Computed values

cubic Al1 N1 (space group F-43m) by HSE06 => computed energy gap 4.56 eV [observed: band gap = 5.34 eV (zincblende)]
rhombohedral S2 Te1 (space group R-3m) by HSE06 => computed energy gap 0.78 eV
NaInP2Se6 (space group Fdd2) by r²SCAN => computed energy gap 1.92 eV
tetragonal Ge1 N4 Sn1 Zn2 (space group I-4) by HSE06 => computed energy gap 2.03 eV
monoclinic ZnWO4, start: r²SCAN by GW (G0W0 from r2SCAN) => computed energy gap 4.66 eV
cubic O7 Sr2 Ta2 (space group Fd-3m) by HSE06 => computed energy gap 3.08 eV [observed: O7 Sr2 Ta2 (Cmcm): band gap = 4.6 eV (powder)]
orthorhombic Lu2 S2 Se1 (space group Immm) by HSE06+D3 => computed energy gap 2.50 eV
monoclinic S4 Sn3 Sr1 (space group Pm) by HSE06 => computed energy gap 1.08 eV
orthorhombic Hg1 Mg2 S2 Se1 (space group Cmc21) by DD-RSH-CAM with spin-orbit coupling => computed energy gap 3.36 eV
Sr2Ca2As2O (space group I4/mmm) by DD-r2SCANH with spin-orbit coupling => computed energy gap 2.07 eV
chalcopyrite ZnSiAs2 by TASK => computed energy gap 1.92 eV [observed: band gap = 1.7 eV (chalcopyrite, 300 K, direct)]
tetragonal Mn8 Rh1 (space group I4/mmm) by r²SCAN => computed energy gap 0.00 eV
MgAl2Te2S2 (space group R-3m) by HSE06 => computed energy gap 3.06 eV
tetragonal Ca1 O9 Zr4 (space group P4/n) by HSE06 => computed energy gap 5.28 eV
AgZn2GaSe4 (space group I-42m) by DD-r2SCANH with spin-orbit coupling => computed energy gap 2.02 eV
ZnAlPS (space group R3m) by HSE06 => computed energy gap 3.00 eV
orthorhombic Ag2 Se1 (space group Pnma) by HSE06 => computed energy gap 0.28 eV [observed: Ag2 Se1 (P212121): band gap = 0.15 eV]
monoclinic Ge2 In1 Li1 O6 (space group C2/c) by HSE06 => computed energy gap 4.43 eV
rhombohedral K1 S2 Sm1 (space group R-3m) by HSE06 (remark: 4f levels left out) => computed energy gap 3.19 eV
Tc2Ge (space group I4/mmm) by r²SCAN => computed energy gap 0.00 eV
monoclinic Ca1 Ge4 O9 (space group C2) by r2SCAN+rVV10 => computed energy gap 4.01 eV
InGeO3 (space group P-31m) by evGW0 => computed energy gap 3.72 eV
monoclinic Nd1 S3 Si1 (space group P21/c) by HSE06 (remark: 4f levels left out) => computed energy gap 3.02 eV
monoclinic As3 Be2 P1 Si2 (space group C2) by DD-r2SCANH with spin-orbit coupling => computed energy gap 1.66 eV
orthorhombic Cd1 S4 Zn3 (space group Pmn21) by HSE06 => computed energy gap 2.96 eV [observed: Cd0.25Zn0.75S (alloy, P63mc): band gap = 3.2 eV (film, optical absorption)]
tetragonal Ga4 Sb2 Sn1 Te1 (space group I-42m) by r²SCAN => computed energy gap 0.36 eV
monoclinic Bi2 Ca1 Se4 (space group Pm) by HSE06 => computed energy gap 1.10 eV
cubic O6 Sb1 Sr2 Y1 (space group Fm-3m) by HSE06 => computed energy gap 5.50 eV
cubic Ba1 O2 (space group Pa-3) by DD-r2SCANH with spin-orbit coupling => computed energy gap 5.87 eV
tetragonal Ag2 Cd1 S4 Si1 (space group I-42m), start: r²SCAN by GW (G0W0 from r2SCAN) => computed energy gap 2.27 eV [observed: Ag2 Cd1 S4 Si1 (Pmn21): band gap = 2.56 eV (powder, diffuse reflectance)]
rocksalt PbPo by HSE06 with spin-orbit coupling => computed energy gap 0.00 eV
tetragonal Ge1 P4 Si1 Zn2 (space group I-4) by G0W0 with spin-orbit coupling => computed energy gap 2.05 eV